Computed values

As<sub>3</sub>Ga<sub>2</sub>In<sub>4</sub>Sb<sub>3</sub> (Cm, monoclinic)
functional: PBEsol
crystal density: 5.600 g cm⁻³
average nearest-neighbor distance: 2.616 angstrom
a: 19.03 angstrom
unit cell dimension b: 4.348 angstrom
unit-cell parameter c: 8.753 angstrom
β angle of the conventional unit cell: 103.3 °

Cu2Sb (P4/nmm)
functional: PET-OMAD-S (machine-learned potential)
mean atomic volume: 16 A^3/atom
measured: volume 16.28 Å³/atom (diffraction)

sodium lanthanum titanate (P4/mmm, tetragonal), (110)-plane biaxial strain: +2%, cell clamped out of plane
functional: PBE
energy difference ΔE with respect to the unstrained lattice: 11.37 meV per atom
average in-plane stress (tensile positive): 7.726 GPa

BaZrAg2Sb4 (P4mm)
functional: LDA
mean atomic volume: 25 A^3/atom

KAu3S2 (C2/m), +2.25% uniaxial strain along [001]
functional: PET-MAD-S 1.6 (machine-learned potential)
energy difference ΔE with respect to the unstrained lattice: 0.551 meV per atom
uniaxial stress (tension positive): 0.312 GPa

In<sub>3</sub>Na<sub>5</sub>O<sub>4</sub> (Pm, monoclinic)
functional: PBEsol
mean atomic volume: 19 A^3/atom

IrNiSi (F-43m)
functional: vdW-DF-cx
mean atomic volume: 14 A^3/atom

FeLa<sub>2</sub>O<sub>6</sub>Ti (P4/mmm, tetragonal)
functional: r²SCAN
remark: doubtful: it includes the strain energy of another functional's geometry
formation energy: -3.1 eV/atom

GeNiTa (P4/nmm, tetragonal)
functional: PBE
mean atomic volume: 16 A^3/atom

Ge<sub>3</sub>N<sub>8</sub>Sn<sub>3</sub> (R3, rhombohedral)
functional: PBEsol
crystal density: 6.245 g cm⁻³
average nearest-neighbor distance: 1.894 angstrom
a: 10.06 angstrom
unit-cell parameter c: 6.248 angstrom
mean distance between the tin site and the 4 closest atoms: 2.021 angstrom

Ag<sub>3</sub>BrCl<sub>5</sub>Li<sub>3</sub> (P3m1, trigonal)
functional: HSE06@PBE
theoretical E<sub>g</sub>^dir: 2.850 eV

AgOSeY (R3m, rhombohedral), at p = 4 GPa
functional: PBE
mean atomic volume: 18 A^3/atom

CsAgF2 (P4/mmm)
functional: LDA
CBM effective mass: 0.43 m0

NbO<sub>8</sub>TiV<sub>2</sub> (Cmmm, orthorhombic), (100)-plane biaxial strain: +2.4%, cell clamped out of plane
functional: MACE-MPA-0 (machine-learned potential)
energy difference ΔE with respect to the unstrained lattice: 17.57 meV per atom
average in-plane stress (tensile positive): 10.02 GPa

hafnium silicate (F-43m, cubic)
functional: PBE
lowest q = 0 optical phonon frequency ν<sub>opt</sub> (minus sign if imaginary): 51.91 cm^-1
one-third of the trace of the high-frequency dielectric tensor: 2.233
measured: HfSiO4 (phase not stated): electronic permittivity 3.8

CrAu4Ag (Cmc21)
functional: PBE
highest spin moment of any atom: 3.710 Bohr magnetons